Simulation summary

W2TiMoTe8 (P3m1), -1.6% uniaxial strain along [1-100] by r2SCAN+rVV10 => density of states within about 0.4 eV of the Fermi level 0.247 states/eV per atom, energy relative to the unstrained cell 2.245 meV/atom, uniaxial stress, positive in tension -1.619 GPa
orthorhombic InTa₇ (Cmmm) by HSEsol => calculated band gap 0.0 eV
triclinic C₁₄H₃₀Cl₂N₄O₈ (P1), at 2 GPa by rVV10 => lattice constant a 6.510 Å, lattice constant b 8.307 Å, lattice constant c 8.381 Å, density 1.705 g/cm³, mean distance to the nearest neighbour 1.163 Å, shortest distance from Cl to its first shell of neighbours 1.462 Å; vs measured: C14H30Cl2N4O8 (P1): a = 6.733, b = 8.652, c = 8.876 Å (single crystal, 298 K, single-crystal XRD, on the paper's own axes)
TiFe6Ge4Si2 (P6/mmm), +3% uniaxial strain along [1-100] by HSEsol => calculated band gap 0.0 eV
hexagonal Mo₃WSe₈ (P6̄m2), -2% biaxial strain in the (0001) plane by HSE06+D3 => calculated smallest direct gap 2.102 eV, hole mass (harmonic mean over directions) 0.640 m_e, energy relative to the unstrained cell 13.09 meV/atom, mean in-plane stress, positive in tension -5.240 GPa
monoclinic C₂H₂N₄O₁₂ (P2₁/c), -2.4% biaxial strain in the (010) plane by r²SCAN => calculated smallest direct gap 4.467 eV
orthorhombic LiAu₉ (Pmmm) by r²SCAN => bulk modulus 134 GPa
CsAuTe (Cmcm) by MACE-MPA-0 (machine-learned potential) => volume 45 Å³/atom; vs measured: CsAuTe (Pmma): volume = 39.55 Å³/atom (diffraction)
hexagonal RhMn₃Nb₂ (P6₃/mmc) by HISS (remark: doubtful: it relaxed to a cell whose proportions differ from the given one's by over 8%) => volume 13 Å³/atom
tetragonal AlZn₂LiSe₄ (I4̄) by GGA-PBEsol => bulk modulus 53 GPa
trigonal Co₂FeHf₃ (P3̄m1) by GGA-PBEsol => lattice constant a 4.394 Å, lattice constant c 10.76 Å, density 13.09 g/cm³, mean distance to the nearest neighbour 2.681 Å, shortest distance from Hf to its first shell of neighbours 2.676 Å, longest distance from Hf to its first shell of neighbours 2.704 Å
trigonal Mo₂V (P3̄m1) by PET-OMat-S (machine-learned potential) => lowest optical phonon at the zone centre (negative if imaginary) 210.4 cm⁻¹
orthorhombic Ru₄SiGe (Pmc2₁) by HSEsol => volume 13 Å³/atom
NaGdRuH6 (F-43m) by DD-RSH-CAM => calculated band gap 4.7 eV
tetragonal tellurium disulfide (TeS₂) (P4₁2₁2) by HSE12 => calculated band gap 2.0 eV
monoclinic HgPb₂STeSe (Cm) by optPBE-vdW => formation energy -0.3 eV/atom
NbSn3S5Se3 (Cm), at 0.5 GPa by LAK => calculated band gap 0.0 eV
rhombohedral MnLaP₂ (R3̄m) by SCAN+rVV10 (remark: doubtful: it includes the strain energy of another functional's geometry) => formation energy -0.9 eV/atom
monoclinic ZrHf₃O₂ (C2/m) by GGA-PBEsol => volume 15 Å³/atom
MgErCu2 (Fm-3m) by GGA-PBEsol (remark: not the ground state) => lowest optical phonon at the zone centre (negative if imaginary) 84.49 cm⁻¹
hexagonal NiCaSi₂ (P6₃/mmc) by HISS (remark: without LO-TO splitting) => highest zone-center phonon frequency 350 cm-1
rhombohedral Ag₃KRb₂Sb₂ (R3̄m), -1% biaxial strain in the (10-10) plane by r²SCAN => energy relative to the unstrained cell 0.580 meV/atom, mean in-plane stress, positive in tension -0.276 GPa
monoclinic Si₅Ge₃Sn₂ (Cm) by LDA (remark: doubtful: it includes the strain energy of another functional's geometry) => formation energy 0.1 eV/atom
tetragonal VKCsF₂Br₄ (I4̄m2), on the lattice of CsRbVF2Br4 by HSE => net magnetic moment 0.1 μB/atom
orthorhombic In₃Ni₅ (Cmmm), -0.8% biaxial strain in the (010) plane by r²SCAN => lattice constant a 6.923 Å, lattice constant b 8.073 Å, lattice constant c 3.954 Å, density 9.587 g/cm³, mean distance to the nearest neighbour 2.591 Å, shortest distance from Ni to its first shell of neighbours 2.558 Å
rhombohedral Nb₃Sb₂ (R3̄m) by GGA-PBEsol => density of states within about 0.2 eV of the Fermi level 0.694 states/eV per atom
monoclinic Co₅Ti (Cm) by LDA (remark: doubtful: it includes the strain energy of another functional's geometry) => formation energy -0.1 eV/atom
trigonal GaBiSeO₆ (P312), on the lattice of BiGaTeO6 by HSE => elastic constant C44 57.49 GPa, Poisson's ratio (Hill average) 0.289, longitudinal speed of sound in a polycrystal 5.435 km/s, transverse speed of sound in a polycrystal 2.960 km/s, elastic Debye temperature 420.0 K
rhombohedral SnCr₂NiO₆ (R3), -1.5% biaxial strain in the (11-20) plane by GGA-PBEsol => largest spin moment on one atom 2.782 μB, energy relative to the unstrained cell 4.884 meV/atom, mean in-plane stress, positive in tension -4.873 GPa
CuPd2In2 (P-3m1) by MACE-MPA-0 (machine-learned potential) => elastic constant C44 30.92 GPa, Poisson's ratio (Hill average) 0.386, longitudinal speed of sound in a polycrystal 3.566 km/s, transverse speed of sound in a polycrystal 1.538 km/s, elastic Debye temperature 194.4 K
Tl2GeI4 (I4/mmm) by GGA-PBEsol (remark: without LO-TO splitting) => highest zone-center phonon frequency 111 cm-1
monoclinic Ga₂Al₂In₃P₂As₅ (Cm) by r2SCAN+D3(BJ)-ATM => volume 24 Å³/atom